Calculated properties

Within HSE, Ni3Ge2 [#166] (remark: doubtful: it includes the strain energy of another functional's geometry) is found to have an energy of formation of -0.30 eV/atom. Within r²SCAN, CoNiCu2 [#187] is found to have an energy of formation of 0.09 eV/atom. Y6GaTe5 [C2/m] was studied in LDA (remark: doubtful: it includes the strain energy of another functional's geometry), where its energy of formation equals -1.36 eV/atom. In the lab, Pt3Al (P4/mbm) shows a formation enthalpy of -280 kJ/mol (quoted from the de Boer 1988 and Pretorius 1991 compilations). Pt3Al [Pm-3m] was studied in MS1 (remark: doubtful: it includes the strain energy of another functional's geometry), where its energy of formation equals -0.80 eV/atom. Ta3VPt12 [#42] was studied in PET-OMAD-S (machine-learned potential), where its energy of formation equals -0.68 eV/atom. Within r²SCAN, Al5Ga3N4P4 [P1] is found to have an energy of formation of -0.72 eV/atom. Within optB86b-vdW, InCrBF6 [#1] (remark: doubtful: it includes the strain energy of another functional's geometry) is found to have an energy of formation of -2.40 eV/atom. Within MACE-MPA-0+D3(BJ) (machine-learned potential), LiSr4Bi3O12 [#229] is found to have an energy of formation of -1.98 eV/atom. Within SCAN+rVV10, Mn2Fe3Ni2 [#12] (remark: not the ground state; doubtful: it includes the strain energy of another functional's geometry) is found to have an energy of formation of 0.28 eV/atom. Within GGA-PBEsol, Lu3Sc3Al2N [#42] is found to have an energy of formation of -0.66 eV/atom. Within HSE, Mg2Zr2Ti [#139] (remark: doubtful: it includes the strain energy of another functional's geometry) is found to have an energy of formation of -0.01 eV/atom. Pd2B [#58] was studied in r2SCAN+SOC (remark: doubtful: it includes the strain energy of another functional's geometry), where its energy of formation equals -0.28 eV/atom. TiCuAl [#187] was studied in r2SCAN-L (remark: doubtful: it includes the strain energy of another functional's geometry), where its energy of formation equals -0.31 eV/atom. MgCdZnSe2S [C2] was studied in GGA-PBEsol, where its energy of formation equals -0.84 eV/atom. Within PET-OMat-S+D3(BJ) (machine-learned potential), Au2N4TeSe [#1] (remark: doubtful: it relaxed to a cell whose proportions differ from the given one's by over 8%) is found to have an energy of formation of -0.03 eV/atom. MgZnSe2 [Pmn21] was studied in HSE, where its energy of formation equals -1.13 eV/atom.